According to PET-OMat-S (machine-learned potential), MoSi2-type Ti₂Pd (I4/mmm) has a volume of 16.2 Å³ per atom. Experiment gives it a volume of 16.00 Å³/atom (diffraction).

At the GGA-PBEsol level, the Pt-Al compound PtAl (Pnma) (lattice fixed to that of PtSi) shows a density of states within about 0.2 eV of the Fermi level of 0.342 states/eV per atom.

At the GGA-PBE level, TiSiC₂ (R3m) (under biaxial strain of +1.5% in the (0001) plane, other dimensions fixed) shows an energy relative to the unstrained cell of 6.963 meV/atom and a mean in-plane stress, positive in tension of 6.165 GPa.

According to GGA-PBE, beta-MoB2 (R-3m) has a density of states within about 0.2 eV of the Fermi level of 0.311 states/eV per atom.

At the MACE-MPA-0 (machine-learned potential) level, the Au-Ag-Sn compound Au₂AgSn (P6̄m2) shows a lowest optical phonon at the zone centre (negative if imaginary) of 63.93 cm⁻¹.

At the r²SCAN level, AuAg2Sn (P-6m2) shows an elastic constant C44 of 6.66 GPa, a Drude plasma energy (mean over directions) of 8.354 eV, a Drude plasma energy (in the basal plane) of 8.843 eV, a Drude plasma energy (along c) of 7.276 eV, a resistivity times mean free path, ρλ (mean over directions) of 9.636 10⁻¹⁶ Ω m² and a resistivity times mean free path, ρλ (in the basal plane) of 8.510 10⁻¹⁶ Ω m².

According to GGA-PBEsol, the Pt-Cu compound PtCu (P6̄m2) (lattice fixed to that of AlCu) has a resistivity times mean free path, ρλ (along c) of 18.25 10⁻¹⁶ Ω m².

At the DFT-LDA level, the Sc-Ni-Ga compound ScNi₂Ga (Fm3̄m) shows a volume of 12.8 Å³ per atom. When it is measured, the volume is 13.67 Å³/atom (diffraction).

At the PET-OMAD-S (machine-learned potential) level, the titanium tantalum carbide Ti₂TaC₃ (P3̄m1) shows a formation energy of -0.90 eV per atom.

At the GGA-PBEsol level, Mg2FeCl6 (Fm-3m) shows a calculated band gap of 0.00 eV.

At the GGA-PBEsol level, the titanium tungsten nitride TiWN₂ (P6̄m2) shows a volume of 9.8 Å³ per atom.

According to GGA-PBEsol, BaCu2Se2 (I4/mmm) (-1% biaxial strain in the (001) plane) has a volume of 20.4 Å³ per atom. In the lab, unstrained BaCu2Se2 (I4/mmm) shows a volume of 21.52 Å³/atom (diffraction).

According to PW91, antifluorite dilithium selenide (at 3 GPa) has a calculated band gap of 2.92 eV.

According to GGA-PBE, HfMoSi (P3m1) has a density of states within about 0.2 eV of the Fermi level of 0.550 states/eV per atom and a mean Fermi velocity of 3.921 10⁵ m/s.

According to SCAN, α-GeTe (R3m) has a volume of 26.4 Å³ per atom. Experimentally, GeTe (Fm-3m) has a volume of 27.16 Å³/atom (diffraction).

According to PET-OMAD-S (machine-learned potential), the Nb-Pd compound NbPd₂ (Immm) (remark: without LO-TO splitting) has a highest zone-center phonon of 196 cm⁻¹.

According to GGA-PBEsol, the Sr-Pt compound SrPt₂ (Fd3̄m) has a formation energy of -0.84 eV per atom.

According to GGA-PBEsol, wurtzite zinc monoselenide (P6₃mc) (at 2 GPa) has a hole mass (harmonic mean over directions) of 0.267 m_e. Experiment gives ZnSe (zincblende, F-43m) at ambient pressure a hole mass of 0.6 m_e.

According to GFN1-xTB (tight binding), α-elemental tin (biaxial ε∥ = -3%, (001) plane) has a volume of 33.7 Å³ per atom. Experiment gives unstrained Sn (Fd-3m) a volume of 34.19 Å³/atom (diffraction).

At the GGA-PBEsol level, Cu3Au-type Cu₃Pd shows a density of 10.09 g/cm³, a mean distance to the nearest neighbour of 2.585 Å, a lattice constant a of 3.656 Å, a mean distance from Pd to its 12 nearest neighbours of 2.585 Å and a mean distance from Cu to its 12 nearest neighbours of 2.585 Å. Measurements on it find a = 3.7 Å (L1_2 (AuCu3 type), composition approximate).

At the MACE-MPA-0 (machine-learned potential) level, the titanium tungsten germanide TiWGe (R3m) (remark: doubtful: it relaxed to a cell whose proportions differ from the given one's by over 8%) shows a lowest optical phonon at the zone centre (negative if imaginary) of 20.22 cm⁻¹.

According to r²SCAN, AuIn2 (Fm-3m) (+1% uniaxial strain along [001], other dimensions held) has a resistivity from phonons at 300 K (in the basal plane) of 8.333 μΩ cm, a resistivity from phonons at 300 K (along c) of 8.149 μΩ cm, an electron-phonon coupling constant λ of 0.426 and an electrons' mean free path at 300 K of 14.47 nm. When unstrained AuIn2 (Fm-3m) is measured, the resistivity is 6.3 μΩ cm (273 K).

According to GGA-PBEsol, NaLi3O2 (Pn-3m) has a formation energy of -1.58 eV per atom.

According to GGA-PBEsol, Na₂O (sodium monoxide) (Fm3̄m) has an electron effective mass of 0.32 electron masses.